Calculations on Ni in Fm-3m (-1.5% biaxial strain in the (001) plane) with MEAM (force field) yield a cell volume per atom of 10.8 Å^3/atom. Measurements on unstrained Ni (Fm-3m) find a volume of 10.94 Å³/atom (293 K, diffraction).
With GFN1-xTB (tight binding), we obtain for orthorhombic AsIn7P6 in No. 44 (under uniaxial strain of -1% in the [001] direction) a cell volume per atom of 26.7 Å^3/atom.